Computed values

Calculations on tetragonal ScAlN₂ (I4₁/amd) (under an applied pressure of 12 GPa) with r²SCAN yield a computed minimum direct band gap of 1.428 eV. Calculations on MgCd4Te5 (I-4m2) (-2% biaxial strain in the (001) plane) with PET-OMat-S (machine-learned potential) yield a strain energy per atom of 3.307 meV atom⁻¹ and an average in-plane normal stress (+ tensile, − compressive) of -0.750 GPa. With HSE06, we obtain for tetragonal CaFeMnGe₂ (I-4m2) a near-Fermi-level density of states (DOS, window half-width ≈ 0.2 eV) of 0.356 states/eV per atom, a DOS spin polarization near E_F of -20.55 % and a largest on-site spin moment of 4.141 Bohr magnetons. Calculations on triclinic Al₄Te₃SeAt₄ (P1) (under an applied pressure of 0.5 GPa) with rVV10 (remark: without LO-TO splitting) yield a highest Γ-point phonon frequency of 364 cm^-1. With mBEEF, we obtain for tetragonal LaRuSi₃ (I4mm) a near-Fermi-level density of states (DOS, window half-width ≈ 0.2 eV) of 0.364 states/eV per atom. Calculations on cubic Sr₂AlAsO₆ (Fm-3m) (+2% uniaxial deformation along [111], cell otherwise fixed) with PBEsol (remark: without LO-TO splitting) yield a highest Γ-point phonon frequency of 765 cm^-1. With r²SCAN, we obtain for monoclinic Al₂GaB₂P₅ (Cm) (uniaxially strained by +3% along [010]) a cell volume per atom of 17 Å^3/atom. With PBEsol, we obtain for tetragonal YTeF (P4/nmm) a cell volume per atom of 24 Å^3/atom. With revPBE0, we obtain for rhombohedral ScAsS₃ (R3c) a computed minimum direct band gap of 3.372 eV. Calculations on tetragonal BaIn₂Se₄ (I422) with PBEsol yield a heat of formation of -1.0 eV per atom. Calculations on tetragonal Ga₂Se₃ (I4₁md) (+2.4% equibiaxial strain in (001)) with SOGGA yield a lowest zone-centre optic mode frequency (negative when imaginary) of 40.18 cm^-1, an orientationally averaged electronic relative permittivity ε_r,∞ of 6.147, an orientationally averaged refractive index in the long-wavelength limit of 2.479 and a birefringence (n_e − n_o) of -0.118. As measured, unstrained Ga2Se3 (F-43m) has a refractive index of 2.7 (Wemple-DiDomenico fit to the index from reflectance below the gap). As measured, unstrained Ga2Se3 (phase not stated) has an electronic permittivity of 8.9. Calculations on cubic CsAg₃Br₄ (Pm-3m) with PET-OMAD-S (machine-learned potential) yield a cell volume per atom of 29 Å^3/atom.